{"compound": "NiZn₂O₃", "space_group": "P3̄m1", "system": "-2% biaxial strain in the (0001) plane", "method": "rigid-ion Morse (force field)", "atomic volume [A^3/atom]": 9}
{"compound": "ordered In₀.₂Ga₀.₈P₀.₈Sb₀.₂", "space_group": "R3m", "method": "LDA", "atomic volume [A^3/atom]": 22}
{"compound": "ordered InTe₀.₅Se₀.₂₅S₀.₂₅", "space_group": "P3m1", "system": "P3m1 order with 25% unlike pairs", "method": "PET-OMAD-S+D3(BJ) (machine-learned potential)", "atomic volume [A^3/atom]": 29}
{"compound": "ordered Sc₀.₅In₀.₅N", "space_group": "P4/mmm", "method": "LAK", "atomic volume [A^3/atom]": 12}
{"compound": "ZB InP", "system": "+0.75% uniaxial strain along [110]", "experiment": "unstrained InP (F-43m): volume 25.27 Å³/atom (diffraction)", "method": "GFN1-xTB (tight binding)", "atomic volume [A^3/atom]": 27}
{"compound": "ordered MoSe₀.₇₅Te₁.₂₅", "space_group": "Pm", "system": "-1% biaxial strain in the (001) plane", "method": "rev-vdW-DF2", "atomic volume [A^3/atom]": 23}
{"compound": "CaPbHfTiO6", "space_group": "P-42c", "method": "PBEsol+U", "atomic volume [A^3/atom]": 13}
{"compound": "CrPdO₂", "space_group": "C2/m", "method": "PBE", "atomic volume [A^3/atom]": 11}
{"compound": "D022 Ga₃Nb", "experiment": "volume 15.65 Å³/atom (293 K, diffraction)", "method": "PBEsol", "atomic volume [A^3/atom]": 15}
{"compound": "PbSi₂C₃", "space_group": "P3m1", "system": "at 6 GPa", "method": "LAK", "atomic volume [A^3/atom]": 13}
{"compound": "TaScBa₂O₆", "space_group": "P4/mmm", "method": "PBEsol", "atomic volume [A^3/atom]": 14}
{"compound": "ordered AlSb₀.₂₅P₀.₂₅As₀.₅", "space_group": "Pm", "system": "-2% biaxial strain in the (001) plane", "method": "PBE", "atomic volume [A^3/atom]": 24}